Simulation summary

formula & symmetry & system & functional & remark & result & expt. \\
\hline
Mn3Ag2Cu & P3m1 & - & PET-OMat-S (machine-learned potential) & - & minimum optical phonon frequency ω_min at the Γ point (imaginary modes negative) 22.95 cm-1 & - \\
MgBaK₂P₂O₈ & P3̄m1, trigonal & - & SevenNet-0+D3(BJ) (machine-learned potential) & - & minimum optical phonon frequency ω_min at the Γ point (imaginary modes negative) 60.79 cm-1 & - \\
WS2 & P63/mmc & +3.6% biaxial strain in the (0001) plane & PBE+D3(BJ) & - & minimum optical phonon frequency ω_min at the Γ point (imaginary modes negative) 26.07 cm-1; average electronic part of the relative permittivity 12.18; direction-averaged n(0) 3.490 & unstrained WS2 (3R, R3m): electronic permittivity 6.8 (along c, from reflectance at 0.83 um, at liquid-nitrogen temperature); unstrained WS2 (layered, uniaxial, P63/mmc): refractive index 2.44 (at 1550 nm, along c, spectroscopic ellipsometry) \\
cubic SrTiO3 & Pm-3m & -3.6% biaxial strain in the (110) plane, other dimensions held & GGA-PBE & - & minimum optical phonon frequency ω_min at the Γ point (imaginary modes negative) -53.49 cm-1; average electronic part of the relative permittivity 6.236 & unstrained SrTiO3 (Pm-3m): electronic permittivity 5.8 (powder, infrared reflectivity fit) \\
MnCoTe & F-43m & - & GGA-PBEsol & - & minimum optical phonon frequency ω_min at the Γ point (imaginary modes negative) 185.3 cm-1 & - \\
magnesium aluminium oxide & R3m, rhombohedral & -1.5% biaxial strain in the (0001) plane, other dimensions held & GGA-PBE & - & minimum optical phonon frequency ω_min at the Γ point (imaginary modes negative) 225.6 cm-1; average electronic part of the relative permittivity 3.104; direction-averaged n(0) 1.762; double refraction (ne − no) 0.001 & unstrained MgAl2O4 (Fd-3m): electronic permittivity 2.77 (300 K, infrared reflectance), refractive index 1.72 (mean index) \\
MgKAs & P4/nmm, tetragonal & - & PBEsol+D3(BJ) & - & minimum optical phonon frequency ω_min at the Γ point (imaginary modes negative) 106.6 cm-1 & - \\
GaInPSb & R3m, rhombohedral & - & MACE-MPA-0 (machine-learned potential) & - & minimum optical phonon frequency ω_min at the Γ point (imaginary modes negative) 47.40 cm-1 & - \\
In₂CdGeO₆ & P6̄m2, hexagonal & - & SevenNet-l3i5 (machine-learned potential) & - & minimum optical phonon frequency ω_min at the Γ point (imaginary modes negative) -145.0 cm-1 & - \\
InSc₂YN₄ & I4/mmm, tetragonal & - & SevenNet-l3i5 (machine-learned potential) & - & minimum optical phonon frequency ω_min at the Γ point (imaginary modes negative) 155.6 cm-1 & - \\
GaIn₃Se₂S₂ & P3m1, trigonal & - & PET-OMat-S+D3(BJ) (machine-learned potential) & - & minimum optical phonon frequency ω_min at the Γ point (imaginary modes negative) 19.25 cm-1 & - \\
L12 Al₃Lu & - & +2% biaxial strain in the (001) plane & PET-OMAD-S (machine-learned potential) & - & minimum optical phonon frequency ω_min at the Γ point (imaginary modes negative) 156.8 cm-1 & - \\
SrAl2HfO6 & I-42m & - & MACE-MPA-0+D3(BJ) (machine-learned potential) & - & minimum optical phonon frequency ω_min at the Γ point (imaginary modes negative) -221.4 cm-1 & - \\
ScIn₃N₄ & P4̄3m, cubic & on the lattice of Y3ScN4 & GGA-PBE & - & minimum optical phonon frequency ω_min at the Γ point (imaginary modes negative) 112.6 cm-1 & - \\
MoSSe & - & two-dimensional (2D) nanosheet & GFN1-xTB (tight binding) & - & minimum optical phonon frequency ω_min at the Γ point (imaginary modes negative) 175.1 cm-1 & - \\
BaIn2P2 & P63/mmc & - & GGA-PBEsol & - & minimum optical phonon frequency ω_min at the Γ point (imaginary modes negative) 32.52 cm-1 & - \\
zincblende zinc monosulfide & - & -2% uniaxial strain along [111] & GGA-PBEsol & - & minimum optical phonon frequency ω_min at the Γ point (imaginary modes negative) 283.5 cm-1 & - \\
Al₄GaP₅ & I4̄m2, tetragonal & -0.5% biaxial strain in the (001) plane & GGA-PBE & - & minimum optical phonon frequency ω_min at the Γ point (imaginary modes negative) 85.97 cm-1; average electronic part of the relative permittivity 8.595; direction-averaged n(0) 2.932 & - \\
Al₂CuRu & P4/mmm, tetragonal & - & SevenNet-0 (machine-learned potential) & - & minimum optical phonon frequency ω_min at the Γ point (imaginary modes negative) 97.01 cm-1 & - \\
AlScN₂ & P4/mmm, tetragonal & +2% uniaxial strain along [100] & rSCAN & - & minimum optical phonon frequency ω_min at the Γ point (imaginary modes negative) 76.36 cm-1 & - \\
InScO₃ & P6₃/mmc, hexagonal & - & r²SCAN & - & minimum optical phonon frequency ω_min at the Γ point (imaginary modes negative) 72.23 cm-1; average electronic part of the relative permittivity 4.250; direction-averaged n(0) 2.062; double refraction (ne − no) -0.036 & - \\
InSn & Cmme & at 1.5 GPa & MACE-MPA-0 (machine-learned potential) & doubtful: it relaxed to a cell whose proportions differ from the given one's by over 8% & minimum optical phonon frequency ω_min at the Γ point (imaginary modes negative) 32.43 cm-1 & - \\
stannite-type GaZn₂CuS₄ & - & +2% uniaxial strain along [001], other dimensions held & GGA-PBEsol & - & minimum optical phonon frequency ω_min at the Γ point (imaginary modes negative) 87.90 cm-1 & - \\
nickelous chloride & - & two-dimensional (2D) nanosheet, +1.2% biaxial strain in its plane & r²SCAN & - & minimum optical phonon frequency ω_min at the Γ point (imaginary modes negative) 168.2 cm-1 & - \\
AlInAs₂ & P3̄m1, trigonal & on the lattice of GaAlAs2 & MACE-MPA-0 (machine-learned potential) & - & minimum optical phonon frequency ω_min at the Γ point (imaginary modes negative) 110.0 cm-1 & - \\
PtPdCo & I4mm, tetragonal & - & EAM (force field) & - & minimum optical phonon frequency ω_min at the Γ point (imaginary modes negative) 108.6 cm-1 & - \\
AgMo & Cmmm, orthorhombic & +2% uniaxial strain along [001], other dimensions held & PET-OMAD-S (machine-learned potential) & - & minimum optical phonon frequency ω_min at the Γ point (imaginary modes negative) 57.32 cm-1 & - \\
AgAl7 & R-3m & - & EAM (force field) & - & minimum optical phonon frequency ω_min at the Γ point (imaginary modes negative) 40.44 cm-1 & - \\
TiWC & P3m1 & - & PET-OMat-S (machine-learned potential) & - & minimum optical phonon frequency ω_min at the Γ point (imaginary modes negative) 185.9 cm-1 & - \\
potassium metaniobate & Amm2, orthorhombic & - & GGA-PBE & doubtful & minimum optical phonon frequency ω_min at the Γ point (imaginary modes negative) 31.15 cm-1 & - \\
cubic barium metatitanate & - & - & GGA-PBEsol & doubtful & minimum optical phonon frequency ω_min at the Γ point (imaginary modes negative) -197.4 cm-1 & - \\
Mg₂CaLi & P4/mmm, tetragonal & +3.6% biaxial strain in the (001) plane, other dimensions held & GGA-PBE & - & minimum optical phonon frequency ω_min at the Γ point (imaginary modes negative) 133.4 cm-1 & - \\